compound & symmetry & functional & volume [Å³/atom] & lab value \\
\hline
AgCl$_3$Sn & R-3 & PET-OMat-S (machine-learned potential) & 29 & - \\
Cd$_2$GaLiTe$_4$ & I-42m & GGA-PBEsol & 32 & - \\
Al$_2$SrTe$_4$ & P4/nbm & PET-OMat-S (machine-learned potential) & 34 & - \\
Co$_2$MnNi$_4$Pd & P-4m2 & PET-OMat-S (machine-learned potential) & 12 & - \\
In$_2$Sn$_7$ & P-31m & GGA-PBEsol & 26 & - \\
AuSnTa$_6$ & Pm-3 & r²SCAN & 18 & - \\
Cd2Zn3S5 & Cm & GGA-PBEsol & 21 & - \\
Br$_4$Cs$_2$I$_2$Sn & I4/mmm & PET-OMAD-S (machine-learned potential) & 38 & - \\
Ge$_2$HfNi$_2$ & P4/nmm & GGA-PBEsol & 14 & - \\
Pd$_5$Te & Cmmm & r²SCAN & 16 & - \\
Pb3SSeTe & C2/m & GGA-PBEsol & 29 & - \\
Ag$_2$I$_6$Tc & R-3 & rVV10 & 33 & - \\
GeO$_5$Sc$_2$ & C2/c & MACE-MPA-0 (machine-learned potential) & 13 & volume 12.69 Å³/atom (diffraction) \\
C$_2$HfMoN$_2$TaZr & C2/m & r²SCAN & 11 & - \\
Sc6RuP2 & P-62m & GGA-PBEsol & 19 & - \\
Hf$_3$MnZr$_2$ & Cmmm & GGA-PBEsol & 20 & - \\